Crystal	Space group	Case	Theory	Remark	Result	expt.
CsNC	Amm2	using the CsNO cell parameters	r2SCAN	-	lowest optical phonon at the zone centre (negative if imaginary) 122.2 cm⁻¹	-
aluminium nitride (AlN)	Fm-3m	under +1.2% shear between [001] and [110]	HSE06@PBE	-	calculated smallest direct gap 7.030 eV	AlN (F-43m): smallest direct gap 5.93 eV (film, spectroscopic ellipsometry)
W2MoN3	Imm2	under biaxial strain of +2.4% in the (001) plane	r2SCAN	-	longest distance from W to its first shell of neighbours 2.262 Å; strain normal to the (001) plane -1.606 %	-
gallium(III) antimonide (GaSb)	F-43m	using the InSb cell parameters	PBE+D3(BJ)	-	shear modulus (Hill average) 23.05 GPa; Young's modulus (Hill average) 48.35 GPa; elastic constant C11 42.16 GPa; elastic constant C12 5.72 GPa; elastic constant C44 26.98 GPa; longitudinal speed of sound in a polycrystal 3.254 km/s	unstrained GaSb (cubic, F-43m): Young's modulus 76 GPa (298 K); unstrained GaSb (phase not stated): shear modulus 34.2 GPa (isotropic average)
Co3NiTe4	P2/m	-	MACE-MPA-0 (machine-learned potential)	without LO-TO splitting	top optical phonon 219 cm⁻¹	-
Mn3Co2Ni	P4/mmm	under biaxial strain of -0.8% in the (001) plane	MEAM (force field)	-	volume 11.4 Å³ per atom	-
CuBiSe2	R-3m	-	revPBE+D3(BJ)	-	volume 21.3 Å³ per atom	-
W2S3Te	Imm2	-	MACE-MPA-0+D3(BJ) (machine-learned potential)	-	energy of formation -0.68 eV per atom	-
Li2SbNbO6	P4/mmm	-	MACE-MPA-0 (machine-learned potential)	without LO-TO splitting	top optical phonon 809 cm⁻¹	-
Cs2AgAlF6	Fm-3m	-	PBE	-	shear modulus (Hill average) 9.52 GPa; Young's modulus (Hill average) 26.49 GPa; elastic constant C11 47.45 GPa; elastic constant C12 36.90 GPa; elastic constant C44 14.13 GPa	-
A15 Ta3Sn	-	-	r2SCAN	-	density of states within about 0.2 eV of the Fermi level 1.075 states/eV per atom	-
BaPbOS	R3m	under uniaxial strain of +1% in the [0001] direction	PBE	-	mean transverse strain -0.257 %	-